molybdomenite (lead selenite) | PET-MAD-S 1.6 (machine-learned potential) | bulk modulus 45 GPa
In2PAs (P-4m2) | GFN1-xTB (tight binding) (remark: without LO-TO splitting) | top optical phonon 327 cm⁻¹
Pb2STe (P4/nmm), at 3 GPa | DFT (r2SCAN) | volume 29.3 Å³ per atom
BiSbTe₃ (C2, #5) | DFT (PBEsol) | energy of formation -0.05 eV per atom
Na₇Cr₅O₁₂ (C2/m, #12) | PBE+U | lattice constant a 5.310 Å | lattice constant b 9.133 Å | lattice constant c 10.92 Å | β of the conventional cell 98.90 °
Ga3Al4P7 (R3m), R3m order with 29% unlike pairs | MACE-MPA-0 (machine-learned potential) | energy of formation -0.54 eV per atom
ScBN₂ (P3m1, #156), at 4 GPa | MS2 | calculated smallest direct gap 2.150 eV
Al₄Se₃S (P3m1, #156) | PBE+D3 | hole mass (harmonic mean over directions) 0.503 m_e
MgZn₄CoO₆ (P3m1, #156) | RPBE (remark: not the ground state) | density of states within about 0.4 eV of the Fermi level 0.124 states/eV per atom | spin polarisation near the Fermi level -88.41 % | largest spin moment on one atom 2.598 μB
antimony sulfide (Sb₂S₃) (Pnma, #62), +0.75% uniaxial strain along [010] | PBE+D3(BJ) | lattice constant a 11.15 Å | lattice constant b 3.875 Å | lattice constant c 10.89 Å | density 4.793 g/cm³ | mean distance to the nearest neighbour 2.545 Å | shortest distance from S to its first shell of neighbours 2.501 Å [lab value: Sb2S3 (Pnma): a = 11.311, b = 3.836, c = 11.227 Å (300 K, powder XRD, on the paper's own axes); unstrained Sb2S3 (Pnma): density 4.64 g/cm³ (288 to 298 K)]
Cd6ZnSTe6 (Cm), +0.5% biaxial strain in the (100) plane | DFT (PBEsol) | mean electron mass 0.06 electron masses
Mo₂S₃Se (P3m1, #156) | PBE0@PBE | calculated band gap 1.94 eV [lab value: Mo2S3Se (alloy, P63/mmc): optical gap 1.79 eV (1 layer, photoluminescence)]
cubic SrVO₃, spins alternating (110) planes | DFT (PBEsol) | volume 11.1 Å³ per atom [lab value: SrVO3 (Pm-3m): volume 11.33 Å³/atom (diffraction)]
BaPbHf₂O₆ (P4/mmm, #123), -1.6% biaxial strain in the (001) plane | PET-OMAD-S (machine-learned potential) | volume 13.8 Å³ per atom
Sc₂In₃GaN₆ (Cm, #8), +1.2% biaxial strain in the (001) plane | DFT (PBEsol) (remark: doubtful) | hole mass (harmonic mean over directions) 0.752 m_e
Ga₆TeSe₂S₃, sheet, -1.6% uniaxial strain along a shortest lattice vector | DFT (r2SCAN) (remark: doubtful) | ionization potential 6.15 eV
indium nitride (InN), +3% uniaxial strain along [0001], other dimensions held | hybrid DFT (HSE06) | calculated smallest direct gap 0.188 eV [lab value: unstrained InN (wurtzite, P63mc): band gap 0.7 eV (298 K, approximate)]
RuIrNi₂Si₈ (P4/mmm, #123) | BLYP | density of states within about 0.4 eV of the Fermi level 0.286 states/eV per atom
CdZnS₂ (P4̄m2, #115), -3% biaxial strain in the (001) plane | hybrid DFT (HSE06) | calculated smallest direct gap 2.104 eV
TiTaRu₄ (F4̄3m, #216) | MACE-MPA-0 (machine-learned potential) | shear modulus (Hill average) 53.75 GPa | Young's modulus (Hill average) 150.6 GPa | elastic constant C11 297.8 GPa | elastic constant C12 229.3 GPa | elastic constant C44 72.71 GPa
Mg3Zn3Ga4N8 (C2), on the lattice of Mg3Zn3Al4N8 | DFT (PBEsol) | hole mass (harmonic mean over directions) 1.145 m_e
BiSb (F-43m) | DFT (PBEsol) (remark: doubtful: it includes the strain energy of another functional's geometry) | energy relative to the P21/m structure 298.1 meV/atom
H₂CdO₂, sheet | DFT (PBEsol) | ionization potential 4.31 eV
Pb2ZrSnO6 (P4/mmm) | GW (G0W0@PBE) | calculated band gap 2.90 eV